T-La2CuO4 [I4/mmm] / r2SCAN+U / V/N: 14 Å3/atom [experiment: La2CuO4 (Cmce): volume 13.58 Å³/atom (diffraction)]
ZrF4 [P21/c, no. 14] / r2SCAN / V/N: 12 Å3/atom [experiment: ZrF4 (P42/m): volume 12.04 Å³/atom (293 K, diffraction)]
ScIn3O3 [R-3, no. 148] / r2SCAN / V/N: 20 Å3/atom
Y2ScFe6Os3B6 [R-3m, no. 166] / r2SCAN / V/N: 12 Å3/atom
ScIrZnGa [Pmn21, no. 31] / r2SCAN / V/N: 15 Å3/atom
ZrOS [P-62m, no. 189] / r2SCAN / V/N: 14 Å3/atom [experiment: ZrOS (P213): volume 15.40 Å³/atom (diffraction)]
Li3WO5H [P-1] / r2SCAN / V/N: 9 Å3/atom
ZnNbF6 [P21] / r2SCAN / V/N: 13 Å3/atom
CuFeO2 [I-42d, no. 122] / r2SCAN+U / V/N: 12 Å3/atom [experiment: CuFeO2 (R-3m): volume 11.41 Å³/atom (diffraction)]
AlSiP [P3m1, no. 156] / r2SCAN / V/N: 21 Å3/atom
P3N5 [P21/c] / r2SCAN / V/N: 11 Å3/atom [experiment: P3N5 (Imm2): volume 9.25 Å³/atom (diffraction)]
Cu2P2O7 [Cmcm] / r2SCAN+rVV10 / V/N: 11 Å3/atom [experiment: Cu2P2O7 (C2/m): volume 10.91 Å³/atom (diffraction)]
ZnGaSe2 [P-3m1, no. 164] / r2SCAN+rVV10 / V/N: 25 Å3/atom
Sc2MnB2 [P4/mbm, no. 127] / r2SCAN / V/N: 13 Å3/atom
Mg2WSe4 [P2, no. 3] / r2SCAN+rVV10 / V/N: 24 Å3/atom
Ti2V5Al [P4/mmm] / r2SCAN / V/N: 15 Å3/atom
K3LiGe4 [Pnma] / r2SCAN / V/N: 29 Å3/atom
Na2Be2Ni7ScAl12O36 [P1, no. 1] / r2SCAN / V/N: 9 Å3/atom
Gd3TiO6 [R3, no. 146] / r2SCAN+U / V/N: 14 Å3/atom
Mn11Pd21 [P4/mmm, no. 123] / r2SCAN / V/N: 15 Å3/atom
SrCaV2O6 [Pmc21, no. 26] / r2SCAN / V/N: 11 Å3/atom
ordered Rb0.5Li0.5Cl [P3121, no. 152] / r2SCAN / V/N: 29 Å3/atom
Na21MgZr12O35(NO2) [Pm, no. 6] / HSE06 / V/N: 13 Å3/atom
NdVSbO [P4/nmm] / r2SCAN / V/N: 20 Å3/atom
Fe4Co4C [I4/mmm, no. 139] / r2SCAN / V/N: 11 Å3/atom
Cu2O(SO4) [C2/m] / r2SCAN+U / V/N: 12 Å3/atom [experiment: volume 11.94 Å³/atom (diffraction)]
IrMo3Te5 [P-1, no. 2], ISPIN = 1 / r2SCAN+rVV10 / V/N: 27 Å3/atom
LiAg2VO4 [I-4, no. 82] / r2SCAN / V/N: 13 Å3/atom
Mn2GaSi [P4mm] / r2SCAN / V/N: 14 Å3/atom
Ta12Mn12C5 [Imm2, no. 44] / r2SCAN / V/N: 14 Å3/atom
TaW2Ge [C2/m, no. 12] / r2SCAN / V/N: 16 Å3/atom
GeVO4 [P-1, no. 2] / r2SCAN+U / V/N: 9 Å3/atom